Pb4GaTaO8 (Cmmm, No. 65)
functional: r2SCAN meta-GGA
harmonic mean of the directional hole effective masses: 0.554 m₀
optical transition energy (median): 6.000 eV

Sr2RuCoO6 (C2/m, No. 12)
functional: DFT (PBEsol)
remark: doubtful
reflectance R at λ = 589 nm: 37.70 %
k at 589 nm: 1.862

Br (Immm)
functional: rVV10
volume per atom: 30 Å³ per atom
expt.: Br (Cmce): volume 32.25 Å³/atom (80 K, diffraction)

RuCo2Si4 (R-3m, No. 166)
functional: MACE-MPA-0 (machine-learned potential)
E_f: -0.4 eV/atom

PuRu2Si2 (Fmmm, No. 69), +3.6% biaxial strain in the (001) plane
functional: PET-OMat-S (machine-learned potential)
remark: not the ground state
total energy per atom referenced to zero strain: 35.16 meV atom⁻¹
average in-plane stress (tensile positive): 9.468 GPa

RbPbTe2 (I4/mcm, No. 140)
functional: MS1
remark: doubtful: it includes the strain energy of another functional's geometry
E_f: -0.6 eV/atom

Ba2CaSb2 (P-3m1, No. 164)
functional: r2SCAN meta-GGA
bulk modulus: 29 GPa

Co2PtNi4 (Imm2, No. 44)
functional: r2SCAN meta-GGA
DOS near EF (about ±0.2 eV): 0.930 states/eV per atom
spin polarization near EF: -68.17 %
largest local magnetic moment (spin contribution): 2.071 μ_B

Ni2AgCu2In (P-6m2, No. 187)
functional: PBEsol+SOC
DOS near EF (about ±0.2 eV): 0.530 states/eV per atom

Cs3Tl2GaO6 (C2/m), +1.5% biaxial strain in the (010) plane
functional: r2SCAN meta-GGA
volume per atom: 17 Å³ per atom

Rh2NiAg3 (C2/m, No. 12)
functional: DFT-LDA
magnetic moment: 0.1 μB/atom

FeAu (P4/mmm, No. 123)
functional: HSE06 hybrid DFT
shear sound speed (polycrystalline): 1.195 km/s
Debye characteristic temperature from elastic data: 161.3 K

MgPb3Sn2Se6 (P3m1, No. 156), +2% uniaxial strain along [11-20], other dimensions held
functional: SevenNet-l3i5 (machine-learned potential)
total energy per atom referenced to zero strain: 2.453 meV atom⁻¹
uniaxial stress (+ tensile, − compressive): 1.376 GPa

La3RhS2 (I4/mmm)
functional: HSE06 hybrid DFT
C44: 32.63 GPa
polycrystalline Poisson's ratio ν (Hill average): 0.296
longitudinal sound velocity vl (polycrystalline): 4.379 km/s
shear sound speed (polycrystalline): 2.355 km/s
Debye characteristic temperature from elastic data: 264.8 K

H4MnO2F2 (C2/m, No. 12)
functional: LDA+U
largest local magnetic moment (spin contribution): 4.654 μ_B

Cd3SbI3 (Pm-3m, No. 221)
functional: DFT (PBEsol)
remark: without LO-TO splitting
top zone-centre optical mode: 119 cm^-1

SrRhNiBiSb (P4/nmm)
functional: PET-OMat-S (machine-learned potential)
E_f: -0.5 eV/atom

AgFe2GaTe4 (Fmm2, No. 42)
functional: PBEsol+DMFT
remark: not the ground state
computed Eg: 0.0 eV

InAl5P2Sb4 (Cm, No. 8)
functional: PET-MAD-S 1.6 (machine-learned potential)
remark: without LO-TO splitting
top zone-centre optical mode: 391 cm^-1

Ba2PbSn2O7 (I4/mmm, No. 139), at 10 GPa
functional: HSE06 hybrid DFT
volume per atom: 14 Å³ per atom

ordered CdGe0.5Si0.5As2 (I-42m, No. 121)
functional: DFT (PBEsol)
E_f: 0.0 eV/atom

In2GeS4 (I-4m2, No. 119), at 8 GPa
functional: r2SCAN meta-GGA
ΔV/V0: -9.685 %

wolframite-type NiMoO4 (P2/c), at 5 GPa
functional: r2SCAN meta-GGA
magnetic moment: 0.3 μB/atom

CaZn (Cmcm, No. 63), +3.6% shear strain between [100] and [010]
functional: DFT (PBEsol)
DOS near EF (about ±0.2 eV): 0.813 states/eV per atom
total energy per atom referenced to zero strain: 1.836 meV atom⁻¹
shear stress: 0.652 GPa